Mg3Ag13 (P4mm), -3% biaxial strain in the (001) plane by EAM (force field) => energy relative to the unstrained structure 7.552 meV/atom, average in-plane stress (tensile positive) -2.604 GPa
monoclinic AsPN2Cl4 (Cm, #8), +4.5% axial strain in the [010] direction by PBE+D3(BJ) => V/N 24.9 Å³/atom
trigonal Cu2CdSiO4 (P-3m1, #164) by MACE-MPA-0 (machine-learned potential) => E_form -1.04 eV/atom
tetragonal In2Te5 (I4/m, #87), +2.25% axial strain in the [001] direction by PBE+D3(BJ)+SOC => theoretical band-gap energy 0.69 eV
tetragonal CrV2C2 (P4/mbm, #127) by DFT-PBE => E_form -0.26 eV/atom
rhombohedral La2CaSnO6 (R-3, #148) by DFT-PBE => theoretical band-gap energy 3.83 eV
hcp Ru (P6_3/mmc, #194), biaxially strained by +0.75% in the (10-10) plane by DFT-PBE => average DOS within approximately ±0.2 eV of the Fermi level 0.858 states/eV per atom, mean Fermi speed 6.195 10⁵ m/s, energy relative to the unstrained structure 3.076 meV/atom, average in-plane stress (tensile positive) 4.870 GPa
trigonal Li2HfF6 (P-31m, #162) by WC (remark: doubtful) => m_e* 4.01 m_0
rhombohedral InNbS4 (R-3m, #166), P = 10 GPa by LAK => theoretical band-gap energy 0.00 eV
hexagonal Sn3C2Ge (P6_3mc, #186) by PET-OMat-S (machine-learned potential) => bulk modulus B_0 75 GPa
rhombohedral Zr2NO (R-3m, #166) by DFT-PBE => average DOS within approximately ±0.2 eV of the Fermi level 0.387 states/eV per atom, mean Fermi speed 7.109 10⁵ m/s
cubic SrAg2 (Fd-3m, #227), lattice fixed to that of NaAg2 by DFT-PBE => average DOS within approximately ±0.2 eV of the Fermi level 0.708 states/eV per atom
tetragonal BaSrTi2O6 (P4/mmm, #123) by DFT (r2SCAN) => m_e* 0.62 m_0
ideal beta-cristobalite GeO2 (Fd-3m, #227) by B3LYP => theoretical E_g^dir 4.575 eV; vs experiment: GeO2 (rutile, P42/mnm): band gap = 4.68 eV (10 K, optical absorption)
monoclinic Ru2GeSi (P2_1, #4), +1.5% axial strain in the [100] direction by DFT-PBEsol => longest center-to-vertex distance in the Ge coordination polyhedron 3.005 Å, mean strain normal to the load axis -0.541 %
orthorhombic Mg2ZrSiO6 (Pmm2, #25) by MACE-MPA-0+D3(BJ) (machine-learned potential) (remark: without LO-TO splitting) => highest optical phonon frequency at Γ 883 cm-1